Calculated properties

## thortveitite (scandium disilicate) (space group #12), temperature: 300
Boltzmann equation in PET-OMat, on a structure that the potential relaxed and DFT didn't results
mean lattice thermal conductivity at 300 K by the Boltzmann equation in a learned potential: 8.15 W/(m K)
lattice thermal conductivity in its best direction at 300 K by the Boltzmann equation in a learned potential: 8.78 W/(m K)
lattice thermal conductivity in its worst direction at 300 K by the Boltzmann equation in a learned potential: 7.69 W/(m K)
ratio of the best direction's lattice thermal conductivity to the worst's at 300 K by the Boltzmann equation in a learned potential: 1.14
mean lattice thermal conductivity with one isotope of each element at 300 K by the Boltzmann equation in a learned potential: 8.17 W/(m K)
mean width of the phonons, as a share of their frequency, at 300 K by the Boltzmann equation in a learned potential: 2.09 %
measured: thermal conductivity 9.3 W/(m K) (polycrystal, 295 K, steady-state thermoreflectance)

## Mg2Si (space group Fm-3m)
r2SCAN results
lattice thermal conductivity along a at 300 K by the Boltzmann equation in r2SCAN: 12.43 W/(m K)
lattice thermal conductivity along b at 300 K by the Boltzmann equation in r2SCAN: 12.43 W/(m K)
lattice thermal conductivity along c at 300 K by the Boltzmann equation in r2SCAN: 12.43 W/(m K)
free path beyond which half of the heat is carried at 300 K by the Boltzmann equation in r2SCAN: 27.5 nm
mean lattice thermal conductivity with one isotope of each element at 300 K by the Boltzmann equation in r2SCAN: 13.51 W/(m K)
share of the heat-carrying phonons' scattering that is by four-phonon collisions at 300 K by the Boltzmann equation in r2SCAN: 8.5 %
measured: thermal conductivity 8 W/(m K) (300 K, lattice part, approximate), thermal conductivity 8.2 W/(m K) (300 K)

## defect chalcopyrite cadmium gallium telluride
TASK results
calculated excess of the least direct gap over the band gap in TASK: 0.00 eV

## Al₂AsSb (space group #122)
HSE06+D3 results
calculated band gap: 1.8 eV

## InRuSc₂ (space group #225), spin-orbit: if heavy
linear response in r²SCAN results
electron-phonon coupling λ: 0.34

## Al₂AsCuSe₂ (space group #119), (001) slab
r2SCAN results
remark: may be polar
surface energy: 1.2 J/m2

## Al₃MnNi₄ (space group #166)
r2SCAN results
remark: the magnetic order is undecided
largest atomic moment: 3.63 μB
magnetisation: 0.00 T
size of the spin polarisation at Fermi level: 0.00 %
lead of parallel spins over the best other order: -4 meV per magnetic atom

## LiMgBN2 (space group I-4m2), gap: own, wavelength: 589, thickness: 500
r2SCAN results
calculated height of the onset of absorption above the band gap: 1.05 eV
calculated Kane energy of the transition across the least direct gap: 0.02 eV
refractive index at 589 nm: 1.77
birefringence at 589 nm: 0.262